First-principles data

Compound	Space group	lab value	Method	Heat of formation [eV/atom]
Sr3GaO	Pm-3m	-	r2SCAN	-1.37
Ni2CuAl	Fm-3m	Ni2CuAl (alloy, Pm-3m): formation enthalpy -155.6 kJ/mol (high-temperature direct reaction calorimetry)	PBEsol	-0.38
HfZn3	Pm-3m	-	SCAN	-0.23
Hf3Zr5S4	Cm	-	PET-OMat-S (machine-learned potential)	-1.06